Calculated properties

Compound & Space group & System & Method & Volume [Å³/atom] & expt. \\
\hline
In$_{2}$AlN$_{3}$ & P$\bar{3}$m1, no. 164 & - & PET-OMat-S (machine-learned potential) & 11.5 & - \\
Nb$_{2}$CS & Pmc2$_{1}$, no. 26 & pressure: 4.5 GPa & optB88-vdW & 14.9 & - \\
D023 ZrAl3 & I4/mmm & at 5 GPa & r²SCAN & 16.5 & ZrAl3 (I4/mmm) at ambient pressure: volume = 17.28 Å³/atom (diffraction) \\
tin(IV) selenide (SnSe$_{2}$) & Ibam, no. 72 & - & PBE+D3(BJ) & 31.3 & SnSe2 (P-3m1): volume = 25.64 Å³/atom (diffraction) \\
silver metaphosphate (AgPO$_{3}$) & R$\bar{3}$c, no. 167 & - & r²SCAN & 9.0 & AgPO3 (P21/c): volume = 13.11 Å³/atom (diffraction) \\
ScTaB$_{2}$ & Pmn2$_{1}$, no. 31 & -0.75% (010) biaxial strain & GGA-PBEsol & 11.7 & - \\
Cd$_{3}$InScO$_{6}$ & R3m, no. 160 & - & SevenNet-l3i5 (machine-learned potential) & 15.2 & - \\
PtNiSi$_{2}$ & Pmc2$_{1}$, no. 26 & - & GGA-PBE & 13.9 & - \\
In$_{3}$P$_{2}$As & C222, no. 21 & +1% [010] uniaxial strain & PET-MAD-S 1.6 (machine-learned potential) & 26.7 & - \\
Al2PSb & P-4m2 & -2.4% uniaxial strain along [100] & GGA-PBE & 24.8 & - \\
GdGa$_{2}$AlO$_{6}$ & Cm, no. 8 & - & GGA-PBEsol & 11.9 & - \\
Si$_{4}$GeSn$_{3}$ & Cm, no. 8 & - & MACE-MPA-0 (machine-learned potential) & 25.9 & - \\